Simulation summary

When spinel LiTi2O4 (Fd-3m) is calculated with AM05, the spin moment of Ti is 0.00 μB.
When Dy2S3 (Pnma) is calculated with HSE06+D3, the formation energy is -2.45 eV/atom.
When kotoite (Mg3(BO3)2) is calculated with revPBE (remark: of the electrons alone, at long wavelengths), the refractive index is 1.69 and the birefringence is 0.0258. In experiments on it, the refractive index is 1.653 (kotoite, at 589 nm, middle principal value).
When Hg3Se2Br2 (C2/m) (on the r2SCAN+rVV10 structure) is calculated with HISS, the theoretical least direct gap is 2.87 eV. Experimentally, it has a band gap of 2.22 eV (direct).
When rock-salt CoO (Fm-3m) is calculated with PBE0, the electronic permittivity is 4.87. Experiment gives it an electronic permittivity of 5.4 (295 K).
When Ti2AlC MAX phase is calculated with DFT (PBE), the longitudinal speed of sound is 8.50 km/s, the transverse speed of sound is 5.33 km/s and the Debye temperature is 725 K. Experimentally, it has a longitudinal speed of sound of 8.53 km/s (by ultrasonic pulse echo, on a polycrystal), a transverse speed of sound of 5400 m/s (211 MAX phase) and a Debye temperature of 746 K (211 MAX phase, calorimetric).
We ran vdW-DF2 on Li(H2SeO3)(HSeO3) (Pc) and found that its formation energy is -1.09 eV/atom. When it is measured, the formation enthalpy is -1371.7 kJ/mol, or -1.1847 eV/atom (single crystal, 298.15 K, solution calorimetry).
We ran HSE06+D3 on Tl2Hg3S4 (C2/c) and found that its lattice constant a is 11.376 Å, its lattice constant b is 6.695 Å, its lattice constant c is 12.816 Å and its cell angle β is 114.75 degrees.